DFT results

Mg5TeSe3S in R3m; r²SCAN+rVV10; atomic volume 20.8 Å³ per atom
Cu11 O12 in P-1; r²SCAN+U+rVV10; atomic volume 10.5 Å³ per atom
Co3 Ni1 O4 in Pm-3m; r²SCAN+U; atomic volume 9.6 Å³ per atom
TiAuAl2 in P4/mmm; r2SCAN; atomic volume 15.7 Å³ per atom
Ag1 Al1 Se4 Zn2 in I-4; HSE06+D3; atomic volume 22.9 Å³ per atom
Al1 O21 Si5 Ti1 Y5 in P1; PBE0; atomic volume 12.6 Å³ per atom
B6 Hf2 Y1 in P6/mmm; r2SCAN; atomic volume 10.6 Å³ per atom
Ni1 P3 in Im-3; r2SCAN; atomic volume 14.8 Å³ per atom [expt.: volume 14.92 Å³/atom (diffraction)]
Gd15 Mg1 O48 Si1 Ti15 in P1; r²SCAN+U; atomic volume 11.7 Å³ per atom
Mo3 N1 in Amm2; r2SCAN; atomic volume 12.9 Å³ per atom
ordered Ge0.125Si0.875 in Pmn21; HSE06; atomic volume 20.4 Å³ per atom
B1 Ni3 O5 in Pbam; r²SCAN+U; atomic volume 9.1 Å³ per atom
C2 Ta1 U1 in P63/mmc; r2SCAN; atomic volume 12.8 Å³ per atom
Hf1 O7 P2 in P21/c; r²SCAN+rVV10; atomic volume 14.8 Å³ per atom
O14 Rh1 Ru3 Tl4 in Pmna; r2SCAN; atomic volume 12.1 Å³ per atom
Y17Zr2N21 in P4mm; r2SCAN; atomic volume 14.7 Å³ per atom
Ba2 O2 Pt1 in I4/mmm; r2SCAN; atomic volume 20.3 Å³ per atom
As2 Os1 Se1 in P21/c; r2SCAN; atomic volume 19.7 Å³ per atom
C20 Ta19 in I4/m; r2SCAN; atomic volume 11.3 Å³ per atom
C2 Nb1 U1 in R-3m; r2SCAN; atomic volume 13.0 Å³ per atom
Mo4 Si1 Ta1 in P42/mmc; r2SCAN; atomic volume 15.4 Å³ per atom
F2 Ga1 H2 N1 in Cc; r2SCAN; atomic volume 8.9 Å³ per atom
WNi6Sb in P21/m; r2SCAN; atomic volume 12.1 Å³ per atom
Cu5 Si1 Zn4 in I4/mmm; r2SCAN; atomic volume 12.7 Å³ per atom